formula	space group	experiment	method	remark	formation energy [eV per atom]
C4H8N2Se4	C2/m	-	r²SCAN+D3(BJ)	-	0.1
Ag2GeSiTe4	Aem2	-	DFT (r2SCAN)	-	0.0
Pb5SnZnTe7	R3m	-	OFR2	doubtful: it includes the strain energy of another functional's geometry	-0.4
Li2O	Pnma	Li2O (Fm-3m): formation enthalpy -143.1 kcal/mol (298.15 K)	MACE-MPA-0 (machine-learned potential)	-	-1.8
RbAgSiH6	P312	-	DFT (LDA)	-	0.0
KLiCdS2	C2/m	-	DFT-PBEsol	-	-1.1
Pb3In4O9	R32	-	DFT (r2SCAN)	-	-1.5
LiNiO2	I41/amd	LiNiO2 (R-3m): formation enthalpy -593.2 kJ/mol (powder, 298 K, high-temperature oxide melt drop solution calorimetry)	DFT-PBEsol	-	-1.4
Cs2MgPb	Cmcm	-	PBEsol+D3(BJ)	doubtful: it includes the strain energy of another functional's geometry	-0.1
KAl2TaO6	R-3	-	DFT-PBEsol	-	-2.7
LaKF4	P4/mmm	-	hybrid DFT (HSE06)	-	-3.9
Sc6AsN5	P31m	-	DFT (r2SCAN)	-	-1.8